DFT results

According to PBEsol, a NiCoFe(11-20) slab (space group P3m1) (d<sub>slab</sub> = 3.7 Å) has a workfunction of 4.47 eV.
According to MACE-MPA-0 (machine-learned potential), a neutral Ge vacancy in Cu2ZnGeSe4 (space group I-4) (32-atom cell, from the pure elements) has a formation enthalpy of 2.02 eV.
According to vdW-DF2, ordered PtSeTe<sub>0.25</sub>S<sub>0.75</sub> (space group P3m1) (remark: doubtful: it includes the strain energy of another functional's geometry) has a ΔH<sub>mix</sub> relative to PtSeTe (P3m1) and PtSeS (P3m1) of -3.533 meV/atom.
According to PBEsol, Li8In4AlGaAs2 (space group C2/m) has a theoretical electronic band gap of 0.00 eV.
At the SevenNet-0 (machine-learned potential) level, Pd4Co2Si3 (space group Amm2) shows a mean atomic volume of 13.3 Å³/atom.
At the LDA level, a two-dimensional (2D) nanosheet of Al<sub>3</sub>BN<sub>4</sub> shows a CBM depth below vacuum of 2.17 eV.
According to r²SCAN, Fe on the Mn site in rutile manganous fluoride (space group P4<sub>2</sub>/mnm) (1/8 substitution) has a length of lattice vector a of 4.844 angstrom, a lattice parameter c of 3.296 angstrom, an average distance from the dopant site to its 6 nearest neighbors of 2.083 angstrom and a ΔV/V (per-atom volumes) of -1.022 %.
At the MACE-MPA-0 (machine-learned potential) level, face-centered cubic platinum shows a Voigt–Reuss–Hill shear modulus of 49.09 GPa, an E<sub>VRH</sub> of 138.2 GPa, a C11 of 292.8 GPa, a C12 of 228.8 GPa, a C44 of 65.46 GPa and a ν<sub>H</sub> of 0.408. When it is measured, the shear modulus is 61 GPa (fcc, commercial purity), the Young's modulus is 168 GPa (fcc), the C11 is 348.7 GPa (single crystal, 300 K, inelastic X-ray scattering), the C12 is 250.7 GPa (single crystal, 300 K), the C44 is 76 GPa (fcc) and the Poisson's ratio is 0.38 (fcc, commercial purity).
According to r²SCAN, a (110) film of WGeSi (about 14 Å thick, with Ti for the outermost Ge) has a N(E<sub>F</sub>) of 0.475 states/eV per atom, a DOS spin polarization near E<sub>F</sub> of -43.24 % and a largest atomic spin magnetic moment of 0.456 Bohr magnetons.
At the SevenNet-l3i5 (machine-learned potential) level, a NbSiC<sub>2</sub>(11-20) slab (space group P3m1) (d<sub>slab</sub> = 6.4 Å) shows a surface energy of 1.65 J/m^2.
At the PBEsol level, Sn on the Sb site in ordered NaMnAs<sub>0.5</sub>Sb<sub>0.5</sub> (space group P4mm) (1/4 substitution) (remark: not the ground state) shows a substitution energy of 0.59 eV.
According to PBEsol+D3, a CdCaF<sub>4</sub>(100) slab (space group Pmmn) (d<sub>slab</sub> = 7.8 Å) has a CBM depth below vacuum of 2.95 eV.
According to PBE, a NiAs-type chromium monoantimonide(11-20) slab (d<sub>slab</sub> = 6.0 Å) has a mean nearest-neighbour (NN) spacing of 2.695 angstrom, a distance between the top and bottom atomic planes of the slab of 3.999 angstrom and a shortest interatomic contact of 2.690 angstrom.
According to PBEsol, a ZrFe<sub>2</sub>Si<sub>2</sub>(100) slab (space group I4/mmm) (d<sub>slab</sub> = 5.7 Å) (remark: doubtful) has a surface energy of 2.94 J/m^2.
At the PBE0@PBE level, a two-dimensional (2D) nanosheet of WSTe (space group R3m) (2 monolayers) shows a theoretical electronic band gap of 1.19 eV.
At the r²SCAN level, ordered Sn<sub>0.5</sub>Ge<sub>0.5</sub>O<sub>2</sub> (space group Cmmm) shows a mean atomic volume of 10.7 Å³/atom.
At the PBEsol level, ordered MgS<sub>0.75</sub>Te<sub>0.125</sub>Se<sub>0.125</sub> (space group Pm) shows a v<sub>t</sub> (polycrystal) of 2.511 km/s and a θ<sub>D</sub>^el of 291.4 K.
At the Tersoff (force field) level, ordered Si<sub>0.625</sub>Ge<sub>0.375</sub> (space group P-43m) shows a bulk modulus of 89 GPa.
At the PET-OMat-S (machine-learned potential) level, an Al<sub>7</sub>Co(110) slab (space group P2/m) (d<sub>slab</sub> = 7.2 Å) shows a surface energy of 0.81 J/m^2.
According to PBEsol, a GeC<sub>5</sub>(11-20) slab (space group P3m1) (d<sub>slab</sub> = 4.1 Å) has a workfunction of 5.20 eV.
According to HSE06@PBE, a thin (11-20)-oriented layer of ordered In<sub>0.5</sub>Ga<sub>0.5</sub>Sb (approximately 9 Å thick, with As on the outermost Sb sites) has a theoretical electronic band gap of 1.50 eV.
At the PBEsol level, an AlScYN<sub>3</sub>(11-20) slab (space group P3m1) (d<sub>slab</sub> = 6.4 Å) shows a CBM depth below vacuum of 2.06 eV.
According to PBE, zinc-blende Si<sub>0.5</sub>Ge<sub>0.5</sub> has a Voigt–Reuss–Hill shear modulus of 55.29 GPa, an E<sub>VRH</sub> of 133.0 GPa, a C11 of 130.3 GPa, a C12 of 46.73 GPa, a C44 of 66.70 GPa and a ν<sub>H</sub> of 0.203.
According to PBE+D4, Cs<sub>2</sub>FI (space group P4/mbm) has a theoretical electronic band gap of 3.26 eV.
According to vdW-DF, Cd3SSeTe (space group P3m1) has a theoretical electronic gap between occupied and empty levels of 0.191 eV.
At the PET-OMAD-S (machine-learned potential) level, ScInN2 (space group R-3m) (remark: without LO-TO splitting) shows an ω<sub>max</sub>(Γ) of 569 1/cm.
According to PBE, a thin (110)-oriented layer of TlAs (slab thickness of about 9 Å) has a theoretical electronic band gap of 0.28 eV.
At the PBE level, a thin (001)-oriented layer of Au<sub>2</sub>Sc (approximately 13 Å thick, with Cu on the outermost Au sites) (remark: doubtful) shows a DOS within ~0.2 eV of E<sub>F</sub> of 0.677 states/eV per atom.
At the PBE0@PBE level, ordered CsMgCl<sub>1.5</sub>I<sub>1.5</sub> (space group Pm) shows a theoretical electronic band gap of 5.58 eV.
According to PBEsol, Cd on the Pb site (8-fold site) in shandite Pb<sub>2</sub>Ni<sub>3</sub>S<sub>2</sub> (1/8 substitution) has a substitution energy of 0.04 eV.
At the PBEsol level, a distrontium nitride(11-20) slab (space group R-3m) (d<sub>slab</sub> = 9.5 Å) shows a workfunction of 2.27 eV.
At the revPBE level, the (100) surface of Hf4AuCu (space group C2/m) (11.4 Å film) shows a DOS within ~0.2 eV of E<sub>F</sub> of 1.576 states/eV per atom.